Q: What does HSE06 hybrid DFT give for the (110) surface of SrRhAuGa2 (P4/nmm) (4.4 Å film)?
A: The density of electronic states g(E) within roughly 0.2 eV on either side of the Fermi level is 0.385 states/eV per atom.

Q: What does BEEF-vdW give for the (101̄0) face of trigonal CoIr₂Ru₃ (P3̄m1) (film 6.9 angstroms in thickness)?
A: The density of electronic states g(E) within roughly 0.2 eV on either side of the Fermi level is 1.383 states/eV per atom, the spin polarisation of the electronic states near the Fermi level is -5.64 % and the highest spin moment of any atom is 1.577 Bohr magnetons.

As measured, AgInO2 (R-3m) has a volume of 14.63 Å³/atom (diffraction).
Task: estimate the HSE06 hybrid DFT result for delafossite AgInO₂.
Answer: V/N 15 Å^3/atom

Task: estimate the WC result for the (1 1 0) face of tetragonal Fe₂ScV (P4/mmm) (film 10.3 angstroms in thickness) (remark: doubtful: it includes the strain energy of another functional's geometry).
Answer: surface energy 2.4 J/m^2

Task: estimate the DFT-LDA result for substitutional Na on the Ca site (8-fold site) in monoclinic Ca₃Ir₂Si₄ (C2/m) (1/9 substitution).
Answer: density of electronic states g(E) within roughly 0.4 eV on either side of the Fermi level 0.399 states/eV per atom

Task: estimate the r2SCAN meta-GGA result for the (0 1 0) face of orthorhombic Ni₂Si₂Y₃ (Immm) (film 10.1 angstroms in thickness).
Answer: density of electronic states g(E) within roughly 0.2 eV on either side of the Fermi level 0.943 states/eV per atom

Q: What does r2SCAN+SOC give for the (1 0 0) face of orthorhombic AlGa₂Hf₂ (Fdd2) (film 11.6 angstroms in thickness)?
A: The work function is 4.0 eV.

Q: What does GGA-PBEsol give for hexagonal CaInZn (P6̄2m)?
A: The V/N is 23 Å^3/atom.

Q: What does GGA-PBEsol give for the (101) surface of Sc2ZrGa2 (P4/mbm) (12.3 Å film)?
A: The calculated band-gap energy is 0.0 eV.

Task: estimate the vdW-DF-cx result for MoRh2Al (P4/mmm).
Answer: calculated band-gap energy 0.0 eV

Task: estimate the MACE-MPA-0 (machine-learned potential) result for a neutral Al vacancy (site 3 of 3) in Ga3Al3PAs5 (Pm) (24-atom cell, from the pure elements).
Answer: defect formation enthalpy ΔH_f 3.4 eV

Task: estimate the GGA-PBEsol result for the (1 0 0) face of orthorhombic AlCsH₂ (Cmcm) (film 11.9 angstroms in thickness).
Answer: calculated band-gap energy 0.5 eV

Task: estimate the GGA-PBEsol result for a neutral C interstitial in Ir7Zn (Fm-3m) (32-atom cell) (remark: doubtful).
Answer: density of electronic states g(E) within roughly 0.4 eV on either side of the Fermi level 0.759 states/eV per atom

Q: What does HSE06 hybrid DFT give for tetragonal HfRb₄Te₄ (I4̄2m)?
A: The V/N is 47 Å^3/atom.

Task: estimate the rVV10 result for trigonal F₂O₆P₂Zr (P3̄m1).
Answer: K_0 38 GPa

Task: estimate the HSE12 result for substitutional Zn on the Cu site in rhombohedral Ba₂Cu₂Rh (R3̄m) (1/14 substitution).
Answer: density of electronic states g(E) within roughly 0.4 eV on either side of the Fermi level 0.551 states/eV per atom

Q: What does GGA-PBEsol give for the (101̄0) face of hexagonal Al₃Nb₂Pt (P6₃/mmc) (film 13.5 angstroms in thickness)?
A: The work function is 4.0 eV.

Q: What does r2SCAN meta-GGA give for a neutral Hf-on-Zr antisite (site 2 of 3) in HfZr3WC5 (R3m) (30-atom cell, from the pure elements) (remark: doubtful: the cells may differ in a second way, such as a distortion that only some of them made, so their differences needn't come from the stated change)?
A: The defect formation enthalpy ΔH_f is -0.2 eV.

Q: What does r2SCAN meta-GGA give for substitutional Cu on the Pd site in orthorhombic Pd₂Ta (Immm) (1/18 substitution)?
A: The density of electronic states g(E) within roughly 0.4 eV on either side of the Fermi level is 0.545 states/eV per atom.

Q: What does HSE06 hybrid DFT give for Cl substituting for S (site 2 of 6) in AgP2BiS6 (P-1) (1 in 24) (remark: doubtful: it includes the strain energy of another functional's geometry)?
A: The substitution energy is 0.9 eV.

Task: estimate the DFT-LDA result for the (101̄0) face of hexagonal AuO₂Y (P6₃/mmc) (film 12.2 angstroms in thickness).
Answer: electron affinity χ 3.1 eV

Q: What does r2SCAN+D3(BJ) give for orthorhombic Br₃CaCs (Cmcm)?
A: The V/N is 35 Å^3/atom.

Q: What does r2SCAN+D4 give for the (0 1 0) face of monoclinic AlGa₃InP₅ (Cm) (film 3.9 angstroms in thickness)?
A: The electron affinity χ is 3.7 eV.

Q: What does optB88-vdW give for a neutral As-on-Sb antisite in InAl3As3Sb (R3m) (32-atom cell)?
A: The calculated largest E_g near the Fermi energy is 0.618 eV and the calculated E_LUMO − E_HOMO is 0.618 eV.

Task: estimate the EAM (force field) result for monoclinic Ag₂Au₅Pd₂ (C2/m).
Answer: wavenumber of the lowest-lying optical phonon at the Brillouin zone centre (negative if imaginary) 53.90 cm⁻¹

Task: estimate the HSE06 hybrid DFT result for a neutral O vacancy in Rb2K2OBr2 (I4/mmm) (35-atom cell, from the pure elements) (remark: doubtful: it includes the strain energy of another functional's geometry).
Answer: defect formation enthalpy ΔH_f 4.5 eV

Task: estimate the optB88-vdW result for a neutral O interstitial in Sn3PtS4Se4 (Pm) (24-atom cell, from the pure elements) (remark: doubtful: it includes the strain energy of another functional's geometry).
Answer: defect formation enthalpy ΔH_f -1.1 eV

Q: What does HISS give for the (1 0 0) face of orthorhombic CdS₂Zn (Pna2₁) (film 10.2 angstroms in thickness)?
A: The calculated smallest direct gap is 3.291 eV.

Task: estimate the r2SCAN meta-GGA result for rhombohedral CGe₅PbSi₄Sn (R3).
Answer: V/N 21 Å^3/atom

Task: estimate the GGA-PBEsol result for the (112̄0) face of rhombohedral AlCoCu₂ (R3m) (film 5.2 angstroms in thickness).
Answer: mean NN distance 2.387 Å, slab thickness between the outermost nuclei 4.288 Å and shortest interatomic distance 2.335 Å

Q: What does GGA-PBEsol give for the (100) surface of Ti3C (Immm) (9.1 Å film)?
A: The density of electronic states g(E) within roughly 0.2 eV on either side of the Fermi level is 0.904 states/eV per atom.

Task: estimate the EAM (force field) result for monoclinic CoFeNi₃Pt₃ (C2/m).
Answer: K_0 202 GPa